Simulation summary

| formula | space group | case | theory | remark | E_f [eV atom⁻¹] | measured |
|---|---|---|---|---|---|---|
| Al6CoNi3Ru2 | Cmmm, no. 65 | - | SevenNet-l3i5 (machine-learned potential) | - | -0.70 | - |
| Co5IrMoW | Amm2, no. 38 | - | PBEsol | - | -0.15 | - |
| C3Ge | Imm2, no. 44 | - | PET-OMat-S (machine-learned potential) | - | 0.64 | - |
| SSnTe | P3m1, no. 156 | - | r2SCAN+D3(BJ) | - | -0.26 | - |
| NbSe4W | Pmmn, no. 59 | - | LDA | doubtful: it includes the strain energy of another functional's geometry | -0.74 | - |
| Hf2N5W2Zr | Imm2, no. 44 | - | r²SCAN | - | -1.19 | - |
| AgSeTe2 | I4/mmm, no. 139 | - | PBE | doubtful: it includes the strain energy of another functional's geometry | 0.00 | - |
| FeTeO4F | C2/c | - | PBEsol | not the ground state | -1.07 | - |
| BiTaN2S | P-6m2 | - | LAK | doubtful: it includes the strain energy of another functional's geometry | -0.39 | - |
| AgSiY | P-62m, no. 189 | - | MACE-MPA-0 (machine-learned potential) | - | -0.61 | - |
| 4Hb-tantalum diselenide | P6_3/mmc, no. 194 | - | r²SCAN | doubtful: it includes the strain energy of another functional's geometry | -0.90 | - |
| InSb3Se2Te4 | Pm | - | PBE+D3(BJ) | - | -0.21 | - |
| PtSe2Te2Zr | Pm, no. 6 | - | PBE | doubtful: it includes the strain energy of another functional's geometry | -0.70 | - |
| ordered GeS0.5Se0.5 | P2_1/m, no. 11 | two-dimensional (2D) nanosheet, 1 layer | LDA | doubtful: it includes the strain energy of another functional's geometry | -0.18 | - |
| AuCoSi2 | Pmn2_1, no. 31 | - | r²SCAN | doubtful: it includes the strain energy of another functional's geometry | 0.00 | - |
| HfS4Se4Sn3 | Pm, no. 6 | two-dimensional (2D) nanosheet, 1 layer | PBE+D3(BJ) | - | -0.59 | - |
| ordered SnSe0.75S1.25 | Cm, no. 8 | - | MACE-MPA-0+D3(BJ) (machine-learned potential) | - | -0.50 | - |
| Ba2CdAs2 | Cmc21 | - | PBE+D3 | doubtful: it includes the strain energy of another functional's geometry | -0.94 | - |
| ordered Sb2Se2.5S0.5 | - | two-dimensional (2D) nanosheet | PBE+D3 | - | -0.17 | - |
| AlGa2Li3OS5 | Cm, no. 8 | - | PBEsol | - | -1.19 | - |
| rh-indium(III) oxide | - | - | r²SCAN | - | -1.83 | formation enthalpy -925.92 kJ/mol (α, 298 K) |
| aluminum diboride | P6/mmm, no. 191 | - | PBE | - | -0.05 | formation enthalpy -16 kcal/mol, or -0.231 eV/atom (298 K) |
| ordered Ba0.5Ca0.5MoO4 | I-4, no. 82 | - | r²SCAN | doubtful: it includes the strain energy of another functional's geometry | -2.76 | - |
| Hg3Zn2CdS3Se3 | P31m | - | PBEsol | - | -0.43 | - |
| AlAsBSb | R3m, no. 160 | - | PBE+rVV10L | doubtful: it includes the strain energy of another functional's geometry | 0.05 | - |
| NiO6Ti3 | R3, no. 146 | - | PBE | - | -2.52 | - |
| ordered Sn0.5Ge0.25Si0.25O2 | P2/m, no. 10 | - | PBE | - | -1.75 | - |
| Al2As2InP | Imm2, no. 44 | - | PBE+D4 | doubtful: it includes the strain energy of another functional's geometry | -0.37 | - |
| Au3CsS2 | P-3m1, no. 164 | - | PBE | - | -0.51 | - |
| ordered Ti0.5Zr0.5O2 | P2_1, no. 4 | - | LDA | - | -3.65 | ZrTiO4 (alloy, Pbcn): formation enthalpy -2024 kJ/mol (298.15 K, oxide-melt solution calorimetry) |
| NaLi3V4O12 | C2 | - | WC | doubtful: it includes the strain energy of another functional's geometry | -2.32 | - |
| NaLiMnTa3O8 | R3m | - | PBE | doubtful: it includes the strain energy of another functional's geometry | -2.24 | - |